First-principles data

| Crystal | Space group | Theory | Remark | Result | measured |
|---|---|---|---|---|---|
| AuLa2LiO2Te2 | #115 | vdW-DF2 | - | reciprocal of the direction-averaged inverse hole effective mass 0.434 m₀ | - |
| WMnO4 | #13 | r2SCAN+rVV10 | not the ground state | reciprocal of the direction-averaged inverse hole effective mass 1.020 m₀; largest local magnetic moment (spin contribution) 4.262 Bohr magnetons | ordered moment 4.6 μB (for Mn, at a low temperature, by neutron powder diffraction, on a polycrystal) |